First-principles data

We ran LDA on a 2D slab of CdBr2 and found that its calculated band gap is 3.3 eV.

When C12H20CoN2O12 (space group C2/m) (P = 1 GPa) is calculated with r²SCAN+rVV10, the volume is 8 Å3/atom. When C12H20CoN2O12 (C2/m) at ambient pressure is measured, the volume is 9.18 Å³/atom (293 K, diffraction).

When α-ThSi2-type LaSi2 is calculated with HSE06, the calculated band gap is 0.0 eV. Measurements on it find a band gap of 0 eV (tetragonal, a metal, no gap).

We ran r2SCAN on Hg3HfSe2Br6 (space group P21/c) (+3.38% shear strain between [100] and [010]) and found that its electron effective mass m* is 0.48 m_e.

When FeNi (space group Pm-3m) is calculated with HISS (remark: doubtful: it includes the strain energy of another functional's geometry), the energy relative to the P42/mmc phase is 192.5 meV/atom.

We ran GW (G₀W₀@r²SCAN) on Al4GaP3As2 (space group Cm) and found that its calculated minimum direct energy gap is 1.969 eV.

When Pb2FeTaO6 (space group P4/mmm) (-3.6% biaxial strain in the (110) plane) is calculated with HSE06 (remark: not the ground state), the highest spin magnetic moment among all atomic sites is 4.250 Bohr magnetons. Measurements on unstrained Pb2FeTaO6 (alloy, R3m) find an ordered moment of 3.08 μB (for Fe, 10 K, neutron powder diffraction).

We ran PBEsol on Zn7Pt (space group Fm-3m) (under biaxial strain of +0.5% in the (110) plane) and found that its DOS within ~0.2 eV of E_F is 0.231 states/eV per atom.

When CO2 (space group Pbcn) (P = 1.5 GPa) is calculated with GW (G₀W₀@HSE06), the calculated band gap is 10.9 eV.

When Co2NbSi (space group Fm-3m) is calculated with vdW-DF2, the DOS within ~0.2 eV of E_F is 1.272 states/eV per atom, the average electron speed at the Fermi level is 1.618 10⁵ m/s, the spin polarization near E_F is -62.80 % and the highest spin magnetic moment among all atomic sites is 0.854 Bohr magnetons.

We ran PBEsol on V3WO8 (space group P2/m) (+3.6% [010]/[001] shear strain) and found that its calculated band gap is 0.0 eV.

We ran r2SCAN on SnZr2C MAX phase (space group P63/mmc) and found that its bulk elastic modulus is 138 GPa.

We ran PET-OMat-S (machine-learned potential) on SrCsCO3F (space group P-6m2) (under biaxial strain of -3% in the (11-20) plane) and found that its E(ε) − E(0) is 8.724 meV/atom and its half-trace of the in-plane stress tensor (compression negative) is -2.697 GPa.

We ran r2SCAN on LiSeAsS (space group Cm) (+0.5% biaxial strain in the (100) plane) (remark: doubtful) and found that its hole effective mass (harmonic mean over directions) is 0.339 m_e.

When Ca2CdPBi (space group Cmc21) (uniaxial strain ∥ [100]: -0.75%) is calculated with evGW@r²SCAN, the calculated minimum direct energy gap is 1.195 eV.

We ran OFR2 on Cu3VS3Te (space group R3m) and found that its volume is 20 Å3/atom.

We ran PBEsol on CuNbO3 (space group P21/c) (+1.6% biaxial strain in the (100) plane) (remark: doubtful: two programs disagree under PBEsol) and found that its R at 589 nm is 35.83 % and its k at 589 nm is 1.502.

When Ta4SiC2P (space group P-6m2) is calculated with r2SCAN, the calculated band gap is 0.0 eV.

When Mn2HfCa3O9 (space group P-3m1) (constrained to the Sr3HfMn2O9 lattice) is calculated with HSE06, the average distance from each atom to its closest neighbor is 2.027 Å and the avg. NN distance at the Ca site (12 neighbors) is 2.754 Å.

When Ga7P5Sb2 (space group R3m) is calculated with SevenNet-l3i5 (machine-learned potential), the E_form is -0.3 eV atom⁻¹.

When ordered BaIn2.5Al1.5 (space group P-4m2) (under biaxial strain of -0.75% in the (001) plane) is calculated with MACE-MPA-0 (machine-learned potential), the volume is 28 Å3/atom.

We ran QSGW on Kr (space group Im-3m) and found that its calculated minimum direct energy gap is 12.51 eV and its median photon energy of the optical transitions is 17.98 eV. When Kr (Fm-3m) is measured, the band gap is 11.6 eV (exciton series limit in absorption and reflection).

We ran MACE-MPA-0 (machine-learned potential) on Ni5Co4FeMn2 (space group Pmm2) ((001) biaxial strain, ε_∥ = +3%, ε_⊥ = 0) and found that its E(ε) − E(0) is 22.80 meV/atom and its half-trace of the in-plane stress tensor (compression negative) is 10.02 GPa.

We ran rVV10 on C31H16Br2N9 (space group P-1) (remark: without LO-TO splitting) and found that its maximum zone-center phonon frequency (no LO-TO splitting) is 3181 cm^-1.

We ran r2SCAN on Pb4SnSe5 (space group R-3m) and found that its volume is 29 Å3/atom.

We ran LDA on CS2 (space group P42/mnm) (P = 2 GPa) and found that its lowest Γ-point phonon frequency excluding acoustic modes (imaginary reported as negative) is 83.22 cm^-1.

We ran LDA on WNbSe5 (space group P21/m) (remark: doubtful: it includes the strain energy of another functional's geometry) and found that its E_form is -0.6 eV atom⁻¹.

When BiCu3 (space group P63/mmc) is calculated with OFR2 (remark: doubtful: it includes the strain energy of another functional's geometry), the E_form is 0.2 eV atom⁻¹.

We ran r²SCAN+D3(BJ) on IrNaS2 (space group P-3m1) and found that its ε(0) is 10.

We ran HSE06 on CdCoSc3 (space group P63/mmc) and found that its calculated band gap is 0.0 eV.

We ran r2SCAN on Al4NiCo2Ru (space group P4/mmm) (remark: doubtful; without LO-TO splitting) and found that its maximum zone-center phonon frequency (no LO-TO splitting) is 428 cm^-1.

When Ba2La2Cu2Se3S3 (space group Pm) (+3% biaxial strain in the (001) plane) is calculated with HSE06, the unit-cell parameter a is 9.242 Å, the b lattice parameter is 4.329 Å, the cell parameter along the c axis is 8.932 Å, the mass density is 4.829 g cm⁻³, the average distance from each atom to its closest neighbor is 2.716 Å and the shortest center-to-vertex distance in the Cu coordination polyhedron is 2.320 Å.